{"formula": "trigonal Al4 S2 Se1 Te1", "sg": "P3m1, no. 156", "case": "+1% biaxial strain in the (0001) plane", "xc": "r2SCAN+D3(BJ)", "theoretical Eg [eV]": 1.1}
{"formula": "HfNbSi2", "sg": "Pmmm", "xc": "DFT-PBEsol", "density ρ [g/cm³]": 8.413, "average nearest-neighbor distance ⟨dNN⟩ [Å]": 2.644, "lattice parameter a [Å]": 3.675, "lattice parameter b [Å]": 3.803, "cell parameter along the c axis [Å]": 4.627, "⟨d⟩ from the Hf site to its 12 NNs [Å]": 2.864}
{"formula": "moissanite-6H (silicon carbide)", "xc": "DFT-PBE", "V/N [A^3/atom]": 10, "measured": "volume = 10.36 Å³/atom (6-layer polytype, diffraction)"}
{"formula": "monoclinic Hf1 O7 Si1 Y2", "sg": "Cm, no. 8", "xc": "r2SCAN+rVV10", "theoretical Eg [eV]": 5.1}
{"formula": "tetragonal Cu1 La2 S4", "sg": "I4/mmm, no. 139", "xc": "SevenNet-0 (machine-learned potential)", "V/N [A^3/atom]": 22, "measured": "Cu1 La2 S4 (P21/c): volume = 21.90 Å³/atom (diffraction)"}
{"formula": "monoclinic Ag4 O4 Pb1 Sr1", "sg": "C2, no. 5", "xc": "MACE-MPA-0 (machine-learned potential)", "V/N [A^3/atom]": 19}
{"formula": "Mn3GaN", "sg": "Pm-3m", "case": "+1.5% biaxial strain in the (001) plane, other dimensions held", "xc": "DFT-PBEsol", "electronic DOS in a window of about ±0.2 eV centered on the Fermi energy [states/eV per atom]": 0.763, "DOS spin polarization near EF [%]": -29.31, "maximum site-projected spin moment [Bohr magnetons]": 1.034, "measured": "unstrained Mn3GaN (cubic, Pm-3m): ordered moment = 2.34 μB (for Mn, 4.2 K)"}
{"formula": "trigonal Al1 As6 Ga5", "sg": "P3m1, no. 156", "xc": "PET-OMat-S (machine-learned potential)", "bulk modulus B [GPa]": 60}
{"formula": "orthorhombic Ca1 Li2 O7 V2", "sg": "Cmcm, no. 63", "xc": "PBE+U", "V/N [A^3/atom]": 10}
{"formula": "sulvanite Cu3VS4", "sg": "P-43m", "xc": "DFT-PBEsol", "remark": "without LO-TO splitting", "highest optical phonon frequency at Γ [cm-1]": 452}
{"formula": "orthorhombic Ga3 N1 P2", "sg": "Cmc2₁, no. 36", "xc": "MACE-MPA-0 (machine-learned potential)", "V/N [A^3/atom]": 17}
{"formula": "RhSb3", "sg": "Im-3", "xc": "PET-OMAD-S (machine-learned potential)", "arithmetic mean of the Voigt and Reuss shear moduli [GPa]": 51.06, "Young's modulus E in the Hill approximation [GPa]": 128.6, "elastic stiffness coefficient c11 [GPa]": 176.6, "elastic stiffness coefficient c12 [GPa]": 45.13, "elastic stiffness coefficient c44 [GPa]": 43.08, "ν (Hill average)": 0.259}
{"formula": "Cr3TaCN3", "sg": "P3m1", "xc": "DFT-PBEsol", "remark": "without LO-TO splitting", "highest optical phonon frequency at Γ [cm-1]": 750}
{"formula": "orthorhombic Br2 Cd3 Cl2 F2", "sg": "Fmmm, no. 69", "xc": "DFT (LDA)", "electron effective mass m* [m0]": 0.28}
{"formula": "CoRuGeSi", "sg": "P21", "case": "on the lattice of CoNiGeSi", "xc": "DFT (LDA)", "magnetic moment per atom [μB/atom]": 0.0}
{"formula": "hexagonal As1 F1 Mo1", "sg": "P6̄m2, no. 187", "xc": "PBE+D3(BJ)", "formation energy per atom [eV/atom]": -0.6}
{"formula": "cubic Li3 Na1 S2", "sg": "Fd3̄m, no. 227", "xc": "HSE06@PBE", "theoretical lowest direct band-gap energy E_dir [eV]": 4.404}
{"formula": "Sn2GePb5", "sg": "P3m1", "case": "-0.75% uniaxial strain along [0001]", "xc": "DFT-r2SCAN", "electronic DOS in a window of about ±0.4 eV centered on the Fermi energy [states/eV per atom]": 0.236}
{"formula": "CsCl-type ruthenium aluminide", "xc": "DFT-PBEsol", "V/N [A^3/atom]": 13, "measured": "volume = 13.39 Å³/atom (diffraction)"}
{"formula": "cubic Co1 Hf1 Si1", "sg": "F4̄3m, no. 216", "xc": "PET-OMat-S (machine-learned potential)", "remark": "without LO-TO splitting", "highest optical phonon frequency at Γ [cm-1]": 256}
{"formula": "Mo2WN3", "sg": "P-6m2", "xc": "PET-OMat-S (machine-learned potential)", "arithmetic mean of the Voigt and Reuss shear moduli [GPa]": 130.9, "Young's modulus E in the Hill approximation [GPa]": 349.3, "elastic stiffness coefficient c11 [GPa]": 555.6, "elastic stiffness coefficient c12 [GPa]": 200.1, "elastic stiffness coefficient c13 [GPa]": 263.2, "elastic stiffness coefficient c33 [GPa]": 594.9}
{"formula": "monoclinic Au3 Pd2 Sn1", "sg": "C2/m, no. 12", "case": "on the lattice of Au3In2Sn", "xc": "DFT-PBEsol", "electronic DOS in a window of about ±0.2 eV centered on the Fermi energy [states/eV per atom]": 0.507}
{"formula": "FeB-type hafnium monosilicide", "xc": "DFT-PBEsol", "electronic DOS in a window of about ±0.2 eV centered on the Fermi energy [states/eV per atom]": 0.232}
{"formula": "orthorhombic As1 Ga2 P1", "sg": "Cmm2, no. 35", "xc": "DFT (LDA)", "electron effective mass m* [m0]": 0.06}